Calculated properties

DFT-PBE run on Nb (niobium), substitutional Ta, substituted fraction x = 1/32 finished: density of states within about 0.4 eV of the Fermi level = 1.396 states/eV per atom
DFT-PBE run on TaNb2Ru9 in P4/mmm, neutral Nb vacancy, 24-atom cell finished: density of states within about 0.4 eV of the Fermi level = 1.234 states/eV per atom
LAK run on trigonal MoNbSe3Te in P3m1, substitutional As on the Se site (site 1 of 3), substituted fraction x = 1/12 (remark: doubtful: the cells may differ in a second way, such as a distortion that only some of them made, so their differences needn't come from the stated change) finished: density of states within about 0.4 eV of the Fermi level = 0.469 states/eV per atom
revTPSS run on rhombohedral Al2FeB6 in R-3m finished: density of states within about 0.4 eV of the Fermi level = 0.180 states/eV per atom, spin polarisation near the Fermi level = 45.98 %, largest spin moment on one atom = 1.823 μB
DFT-PBE run on trigonal MoSi2C3 in P3m1, neutral Si-site vacancy (site 2 of 2), 24-site supercell finished: density of states within about 0.4 eV of the Fermi level = 0.313 states/eV per atom
WC run on trigonal TaWS2Se2 in P3m1, substitutional As on the Se site (next to 3 Ta), substituted fraction x = 1/8 finished: density of states within about 0.4 eV of the Fermi level = 0.388 states/eV per atom
DFT-r2SCAN run on tetragonal NiPt2Co2Fe5 in P4/mmm finished: density of states within about 0.4 eV of the Fermi level = 0.586 states/eV per atom, spin polarisation near the Fermi level = -54.37 %, largest spin moment on one atom = 3.077 μB
DFT-r2SCAN run on tetragonal Ga2Cu2SeS3 in I4/mmm finished: density of states within about 0.4 eV of the Fermi level = 0.369 states/eV per atom
DFT (LDA) run on orthorhombic CrTi2N3 in Immm, substitutional Bi on the Ti site, 10% Bi-doped finished: density of states within about 0.4 eV of the Fermi level = 0.394 states/eV per atom, spin polarisation near the Fermi level = -2.37 %, net spin moment of the cell = 9.831 μB, largest spin moment on one atom = 2.406 μB
DFT-PBEsol run on hexagonal SnAlMg6 in P-6m2 finished: density of states within about 0.4 eV of the Fermi level = 0.426 states/eV per atom
DFT-PBE run on monoclinic Si8C7Ge in Pm finished: density of states within about 0.4 eV of the Fermi level = 0.072 states/eV per atom
DFT-r2SCAN run on monoclinic Sn2Si4C5Ge in Pm, substitutional Al on the Sn site (4-fold site), substituted fraction x = 1/4 finished: density of states within about 0.4 eV of the Fermi level = 0.072 states/eV per atom
WC run on orthorhombic WTiO5 in Pmn21, substitutional F on the O site (next to 1 Ti and 1 W), 10% F-doped finished: density of states within about 0.4 eV of the Fermi level = 0.228 states/eV per atom
DFT (LDA) run on cubic Hf4C3N in Pm-3m (remark: doubtful) finished: density of states within about 0.4 eV of the Fermi level = 0.181 states/eV per atom
rev-vdW-DF2 run on Hf3Ti3Mo2N4 in C2 finished: density of states within about 0.4 eV of the Fermi level = 0.590 states/eV per atom
r2SCAN+rVV10 run on A15 OsMo3 finished: density of states within about 0.4 eV of the Fermi level = 0.900 states/eV per atom
vdW-DF run on trigonal TaYBe2Si2 in P-3m1, neutral Ta-site vacancy, 24-site supercell finished: density of states within about 0.4 eV of the Fermi level = 0.314 states/eV per atom
DFT-PBEsol run on orthorhombic Al4Cu in Immm, neutral Cu-site vacancy, 35-site supercell finished: density of states within about 0.4 eV of the Fermi level = 0.410 states/eV per atom
DFT-r2SCAN run on orthorhombic Pb4AuPd3Na4 in C222 finished: density of states within about 0.4 eV of the Fermi level = 0.346 states/eV per atom
DFT-PBE run on tetragonal LaCa2Sr in P4/mmm finished: density of states within about 0.4 eV of the Fermi level = 1.481 states/eV per atom, shear modulus (Hill average) = 12.02 GPa, Young's modulus (Hill average) = 30.51 GPa
DFT-PBEsol run on SnO (tin monoxide), substitutional Sb on the Sn site in a sheet, 25% Sb-doped finished: density of states within about 0.4 eV of the Fermi level = 0.509 states/eV per atom
r2SCAN+rVV10 run on orthorhombic MoW2NbSe8 in Pmm2, substitutional Sb on the Se site (next to 2 Nb and 1 W), 12.5% Sb-doped (remark: doubtful: the average over energy may be far from the value at the Fermi level itself, and can even change the other way) finished: density of states within about 0.4 eV of the Fermi level = 0.243 states/eV per atom
DFT-PBE run on CeAl2 in Fd-3m finished: density of states within about 0.4 eV of the Fermi level = 1.840 states/eV per atom, spin polarisation near the Fermi level = 43.85 %, largest spin moment on one atom = 0.654 μB; vs experiment: ordered moment 0.8 μB (for Ce, approximate amplitude of sinusoidally modulated moment (spin density wave))
DFT-PBEsol run on tetragonal AuSrSi3 in I4mm, substitutional Al on the Si site (5-fold site), substituted fraction x = 1/15 finished: density of states within about 0.4 eV of the Fermi level = 0.282 states/eV per atom
DFT (LDA) run on rhombohedral TaHfCN in R3m, neutral Ta-site vacancy, 28-site supercell finished: density of states within about 0.4 eV of the Fermi level = 0.222 states/eV per atom
vdW-DF-cx run on RuCu2Al6 in Cmmm finished: density of states within about 0.4 eV of the Fermi level = 0.439 states/eV per atom
DFT-PBE run on rutile ruthenium(IV) oxide finished: density of states within about 0.4 eV of the Fermi level = 0.674 states/eV per atom, Drude plasma energy (mean over directions) = 3.481 eV, Drude plasma energy (in the basal plane) = 3.470 eV, Drude plasma energy (along c) = 3.502 eV, resistivity times mean free path, ρλ (mean over directions) = 12.17 10⁻¹⁶ Ω m², resistivity times mean free path, ρλ (in the basal plane) = 12.50 10⁻¹⁶ Ω m²; vs experiment: plasma energy 5.22 eV (Drude term of Drude-Lorentz fit, bulk), plasma energy 3.16 eV (in the basal plane, reflectivity)
DFT-PBEsol run on CaSiGe in R3m finished: density of states within about 0.4 eV of the Fermi level = 0.259 states/eV per atom, energy of mixing from CaSi2 and CaGe2 in the R-3m structure = 14.53 meV/atom
DFT-PBEsol run on orthorhombic ZnTi2Si in Pmmm finished: density of states within about 0.4 eV of the Fermi level = 0.759 states/eV per atom
DFT-PBEsol run on In2GaAlSe6 in R3 (remark: doubtful) finished: density of states within about 0.4 eV of the Fermi level = 0.025 states/eV per atom
DFT-PBEsol run on rhombohedral ordered Sn0.1Ge0.9 in R3m, neutral Sn-on-Ge antisite defect (site 3 of 9), 30-site supercell finished: density of states within about 0.4 eV of the Fermi level = 0.061 states/eV per atom
DFT-PBE run on orthorhombic ordered Hf0.5Ti0.5Si2 in F222 finished: density of states within about 0.4 eV of the Fermi level = 0.332 states/eV per atom